When Sc3InAlGaN6 (space group Cm, no. 8) is calculated with r2SCAN, the calculated bandgap is 1.7 eV.
We ran HSE06 on TaTiNb2O8 (space group Pmmm, no. 47) and found that its calculated bandgap is 0.0 eV.
When the (111) cubic Ag2O surface (space group Pn-3m, no. 224) (film 10.9 angstroms in thickness) is calculated with HSE06+D3(BJ), the calculated bandgap is 1.5 eV. Experiment gives Ag2O (Pn-3m) a band gap of 1.46 eV (p-type).
We ran HSE06@PBE on the (010) monoclinic ZrO2 surface (film 7.8 angstroms in thickness) and found that its calculated bandgap is 3.5 eV. Experiment gives bulk ZrO2 (P21/c) a band gap of 5.5 eV.
We ran HSE06@PBE on the (001) GeSiO4 surface (space group P21, no. 4) (film 7.0 angstroms in thickness) and found that its calculated bandgap is 4.6 eV.
We ran PBE on the (100) In2GaAl2Sb5 surface (space group Imm2, no. 44) (film 4.5 angstroms in thickness) and found that its calculated bandgap is 1.2 eV.
We ran optB88-vdW on a two-dimensional structure of BiSbBr6 (space group R3, no. 146) (number of layers: 3) and found that its calculated bandgap is 2.4 eV.
We ran PBE on Al2Ga2Sb3Bi (space group Pmm2, no. 25) (remark: doubtful: the gap is so narrow that the bands may be crossed or inverted) and found that its calculated bandgap is 0.1 eV.